DFT results

r²SCANh gives ZrTe3O8 (space group Ia-3) a calculated bandgap of 5.05 eV.
DD-r²SCANH with spin-orbit coupling gives zinc-blende GaSb (r2SCAN+rVV10 optimized structure) a calculated bandgap of 0.57 eV. Measurements on it find a band gap of 0.72 eV (sphalerite).
QSGW with the vertex predicts that rock-salt CaTe (space group No. 225) (r2SCAN+rVV10 optimized structure) has a calculated bandgap of 3.11 eV. As measured, it has an optical gap of 4.1 eV.
HSE predicts that monoclinic KAsSe2 (space group No. 9) has a calculated bandgap of 2.42 eV.
LDA gives PbBrF (space group P4/nmm) a calculated bandgap of 2.35 eV.
CAM-B3LYP predicts that A-type Pr2O3 (space group No. 164) (r²SCAN-relaxed geometry) (remark: 4f levels left out) has a calculated bandgap of 8.38 eV. When Pr2O3 (P-3m1) is measured, the band gap is 3.8 eV (hexagonal).
LAK predicts that orthorhombic BiSeI (space group No. 62) has a calculated bandgap of 1.97 eV. In experiments on it, the optical gap is 1.3 eV (light polarised E parallel to c).
QSGW gives xenotime YPO4 (space group No. 141) (r²SCAN-relaxed geometry) a calculated bandgap of 10.70 eV. Measurements on it find an optical gap of 8.55 eV (powder, 7 K, exciton peak in VUV luminescence excitation spectrum).
PBE0 predicts that α-CoI2 (space group P-3m1) (on the r2SCAN+U+rVV10 structure) has a calculated bandgap of 3.42 eV.
r²SCAN0 gives monoclinic TlAsSe2 (space group No. 14) (r2SCAN+rVV10 optimized structure) a calculated bandgap of 2.20 eV.
HSE predicts that tetragonal Sr3Cu2Sc2O5S2 (space group No. 139) has a calculated bandgap of 3.05 eV. When Sr3Cu2Sc2O5S2 (I4/mmm) is measured, the optical gap is 3.1 eV (at an unstated temperature).
revPBE+D3 gives NbS2Cl2 (space group C2/m) a calculated bandgap of 1.28 eV. Experiment gives it a band gap of 1.89 eV (single crystal, 298 K, indirect, optical absorption).
HISS gives tetragonal Tl6SeI4 (space group No. 128) (r2SCAN+rVV10 optimized structure) a calculated bandgap of 2.03 eV. When Tl6SeI4 (P4/mnc) is measured, the band gap is 1.86 eV.
r²SCAN+D4 gives monoclinic CrS a calculated bandgap of 0.00 eV.
HSE06+D3 predicts that scacchite (MnCl2) (space group No. 166) (remark: D3 may have made this false) has a calculated bandgap of 5.07 eV.
PBE+D3 gives orthorhombic CoGa2O4 (space group No. 74) (remark: D3 may have made this false) a calculated bandgap of 0.00 eV. In the lab, CoGa2O4 (spinel, Fd-3m) shows a band gap of 3.55 eV.